Calculated properties

crystal, symmetry, case, theory, remark, result, experiment
HfZrSe4, R-3m, -3% biaxial strain in the (0001) plane, DFT-PBE, -, density of states within about 0.2 eV of the Fermi level 0.429 states/eV per atom, -
ordered Ga0.6Al0.4P, "Cm, #8", uniaxial strain ∥ [100]: -2%, DFT (LDA), -, longest distance from P to its first shell of neighbours 2.346 Å; mean transverse strain 0.444 %, -
Mo2Se3Te, Imm2, "+3% biaxial strain in the (010) plane, other dimensions held", rev-vdW-DF2, -, mean electron effective mass 0.68 electron masses, -
AgInPBr, I212121, -, HSEsol, -, calculated band gap 1.27 eV, -
LuTaS2Se2, Pm, -, r²SCAN+D3(BJ), -, density 6.780 g/cm³; mean distance to the nearest neighbour 2.521 Å; lattice constant a 5.946 Å; lattice constant b 3.667 Å; lattice constant c 6.494 Å; β of the conventional cell 90.48 °, -
ReNbSSe3, "P3m1, #156", -, SevenNet-0 (machine-learned potential), doubtful: it includes the strain energy of another functional's geometry, formation energy -0.48 eV per atom, -
Co2Fe2Mn, "Fmmm, #69", -, DFT-PBE, -, density of states within about 0.2 eV of the Fermi level 1.199 states/eV per atom; spin polarisation near the Fermi level 8.41 %; largest spin moment on one atom 2.412 μB, -
CrCl3, -, "sheet, +3% biaxial strain in its plane", DFT-HSE06, -, largest spin moment on one atom 2.778 μB, -
WMoN2, P3m1, P3m1 order with 6% unlike pairs, PET-OMat-S (machine-learned potential), -, formation energy -0.39 eV per atom, -
Ta2O5, "Cmmm, #65", under biaxial strain of -2.4% in the (001) plane, DFT-PBEsol, -, calculated band gap 2.14 eV, "unstrained Ta2O5 (Amm2): band gap 4.0 eV (powder, diffuse reflectance)"
HgSiCSe, -, "two-dimensional (2D) nanosheet, +3% in-plane biaxial strain", DFT-PBE, -, mean distance to the nearest neighbour 2.111 Å; height between the outermost atoms 3.216 Å; shortest distance from Hg to its first shell of neighbours 2.303 Å; longest distance from Hg to its first shell of neighbours 2.303 Å, -
Zn2CdS3, "R3, #146", -, DFT-PBEsol, -, calculated smallest direct gap 1.423 eV, -
S, "R-3m, #166", -, DFT (LDA), -, density of states within about 0.2 eV of the Fermi level 0.433 states/eV per atom; mean Fermi velocity 15.14 10⁵ m/s; energy relative to the P3221 structure 311.3 meV/atom, -
Ni3Pb2S2, R-3m, -, DFT-HSE06, -, calculated band gap 0.00 eV, -
HT-clinoenstatite MgSiO3, -, under biaxial strain of -0.5% in the (010) plane, DFT-PBE, -, "energy relative to the unstrained cell 0.489 meV/atom; mean in-plane stress, positive in tension -1.226 GPa", -
ZrCu2P2, "P-3m1, #164", uniaxial strain ∥ [0001]: -2.4%, PBEsol+SOC, -, density of states within about 0.2 eV of the Fermi level 0.133 states/eV per atom, -